- BiNbO6Sn2, 2D form, +1.6% biaxial strain in its plane: PET-MAD-S 1.6 (machine-learned potential) total energy per atom referenced to zero strain 4.818 meV per atom, avg. in-plane σ2D (tension > 0) 1.774 N/m
- K3P (potassium phosphide) in P6_3/mmc, +5.4% shear strain between [1-100] and [0001]: DFT (LDA) total energy per atom referenced to zero strain 1.768 meV per atom, stress in shear 0.325 GPa
- ScAlO3 (scandium aluminate) in R3c: DFT-PBEsol mean atomic volume 9.8 Å3/atom [lab value: ScAlO3 (Pnma): volume = 9.30 Å³/atom (293 K, diffraction)]
- PdNiSi2 in P21/m, +4.5% biaxial strain in the (001) plane, other dimensions held: DFT-PBE D(E) averaged from about 0.2 eV below to about 0.2 eV above EF 0.338 states/eV per atom, total energy per atom referenced to zero strain 54.38 meV per atom, average in-plane normal stress (+ tensile, − compressive) 12.52 GPa
- HfTiO4 (hafnium titanate) in Pmc2_1: DFT-PBE (remark: doubtful: it includes the strain energy of another functional's geometry) enthalpy of formation -3.24 eV/atom [lab value: HfTiO4 (orthorhombic alpha-PbO2 type, disordered, Pbcn): formation enthalpy = -2034 kJ/mol (powder, 298 K, oxide-melt solution calorimetry with tabulated oxide enthalpies)]
- YAl2N3 in Cmc21, -1% uniaxial strain along [010]: DFT-PBE electron effective mass 0.61 mₑ
- C12HgLi in P6/mmm: RPBE (remark: doubtful: it relaxed to a cell whose proportions differ from the given one's by over 8%) enthalpy of formation -0.17 eV/atom
- spinel iron chromium sulfide in Fd-3m, at 2.5 GPa: PET-OMat-S (machine-learned potential) mean atomic volume 17.0 Å3/atom [lab value: FeCr2S4 (Fd-3m) at ambient pressure: volume = 17.85 Å³/atom (diffraction)]
- AgAu2Co in Pmm2: MACE-MPA-0 (machine-learned potential) K0 125 GPa
- AlAsInSb in Pmm2, on the lattice of InGaSbAs: PET-MAD-S 1.6 (machine-learned potential) GH 26.13 GPa, Hill Young's modulus EH 67.59 GPa, VRH Poisson's ratio 0.293, longitudinal sound velocity vl (polycrystalline) 4.266 km s⁻¹, polycrystalline transverse sound velocity 2.307 km s⁻¹, ΘD (elastic) 250.6 K
- VC (vanadium carbide) in Fm-3m, on the lattice of TaC: DFT-PBEsol net spin moment 0.00 μB per atom
- wurtzite GaAs in P63mc, -2.4% uniaxial strain along [1-100]: DFT-PBEsol lowest optical-branch frequency at the BZ center (negative for an imaginary mode) 51.52 cm-1
- Ga2SeTe3Tl2 in Pmm2, at 4.5 GPa: DFT-r2SCAN D(E) averaged from about 0.2 eV below to about 0.2 eV above EF 0.264 states/eV per atom
- famatinite AlAs4Ga3, +3% uniaxial strain along [100]: DFT-PBEsol electron effective mass 0.04 mₑ
- perovskite RbMnF3 in Pm-3m, +1% biaxial strain in the (001) plane: DFT-PBEsol ρ_calc 4.352 g/cm³, ⟨dNN⟩ 2.280 Å, shortest bond length from Rb to its first coordination sphere 2.978 Å, d_max from Rb to its first coordination shell 3.004 Å, (001) out-of-plane strain -0.766 % [lab value: unstrained RbMnF3 (Pm-3m): density = 4.3 g/cm³ (298 K, X-ray density)]
- CCa2LaP in P4mm, -0.75% biaxial strain in the (001) plane: WC D(E) averaged from about 0.2 eV below to about 0.2 eV above EF 0.081 states/eV per atom
- La2S2Te in I4/mmm, at 6 GPa: DFT-PBEsol calculated E_gap 0.76 eV
- RhIrO4 in Cmmm, +1.6% uniaxial strain along [001]: DFT-PBEsol d_max from Rh to its first coordination shell 1.993 Å, average transverse strain -0.537 %
- NiPdSi in F-43m, on the lattice of PtPdSi: PET-OMat-S (machine-learned potential) (remark: without LO-TO splitting) highest Γ-point phonon frequency 274 cm-1
- AlAs6B5 in Amm2: rev-vdW-DF2 enthalpy of formation 0.47 eV/atom
- Fe2NbO8Ta in Imm2: DFT-r2SCAN maximum atom-resolved spin moment 4.110 Bohr magnetons
- CoLi2S4V in C2/m: SevenNet-0 (machine-learned potential) (remark: without LO-TO splitting) highest Γ-point phonon frequency 316 cm-1
- trigonal Se in P3221, +0.8% uniaxial strain along [11-20]: r²SCAN+D3(BJ) calculated Eg (direct) 0.705 eV [lab value: unstrained Se (P3221): smallest direct gap = 1.95 eV (at an unstated temperature)]
- Ga3N8V3 in P-6, +1.6% uniaxial strain along [11-20]: revPBE (remark: doubtful: it includes the strain energy of another functional's geometry) total energy per atom referenced to zero strain -1.374 meV per atom
- Be2MgP2 in P-3m1, -1.6% uniaxial strain along [11-20]: DFT-PBEsol calculated E_gap 0.39 eV
- 2H-tungsten disulfide, -0.75% uniaxial strain along [11-20]: LAK calculated E_gap 1.20 eV [lab value: unstrained WS2 (P63/mmc): band gap = 1.4 eV (indirect, bulk)]
- spinel cadmium aluminate in Fd-3m, +1.6% uniaxial strain along [001], other dimensions held: HSE06@PBE calculated E_gap 4.30 eV
- N5Nb4Ta in Amm2, +1.6% biaxial strain in the (001) plane: PET-MAD-S 1.6 (machine-learned potential) total energy per atom referenced to zero strain 10.78 meV per atom, average in-plane normal stress (+ tensile, − compressive) 9.891 GPa
- γ-In2S3 in P-3m1, +2% biaxial strain in the (0001) plane: PET-OMat-S+D3(BJ) (machine-learned potential) total energy per atom referenced to zero strain 7.430 meV per atom, average in-plane normal stress (+ tensile, − compressive) 2.579 GPa
- MoSe8W3 in Pmm2: DFT-PBEsol (remark: doubtful) electron effective mass 0.69 mₑ
- HfO8Si2Zr in I-4m2, at 10 GPa: PET-MAD-S 1.6 (machine-learned potential) mean atomic volume 10.4 Å3/atom
- L10 iron palladium, spins alternating (110) planes: DFT-PBEsol D(E) averaged from about 0.4 eV below to about 0.4 eV above EF 1.764 states/eV per atom, maximum atom-resolved spin moment 2.744 Bohr magnetons, total energy with respect to the ferromagnetically initialised solution 307.4 meV per Fe atom [lab value: FePd (P4/mmm): ordered moment = 3.01 μB (for Fe, extrapolated from room temperature to 0 K, by neutron diffraction)]